Simulation summary

With MACE-MPA-0 (machine-learned potential), we obtain for CoIr2NiSi4 [Pm] an incompressibility of 186 GPa. Calculations on KBaF3 [Pm-3m] with PET-MAD-S 1.6 (machine-learned potential) yield an incompressibility of 48 GPa. With PET-MAD-S 1.6 (machine-learned potential), we obtain for RbCsMg2F6 [P4/mmm] an incompressibility of 74 GPa. Calculations on TaNb2C3 [Cmmm] with MACE-MPA-0 (machine-learned potential) yield an incompressibility of 352 GPa. With PBEsol, we obtain for CdZnSn2O6 [R3] (R3 order with 54% unlike pairs) an incompressibility of 130 GPa. With PET-OMat-S (machine-learned potential), we obtain for RbKDy2S4 [C2/m] an incompressibility of 43 GPa. With PBE, we obtain for cubic GeTe [Fm-3m] an incompressibility of 50 GPa. In the lab, GeTe (R3m) shows a bulk modulus of 36.7 GPa (resonant ultrasound spectroscopy at room temperature). Calculations on PtS2 [P-3m1] with optB88-vdW yield an incompressibility of 54 GPa.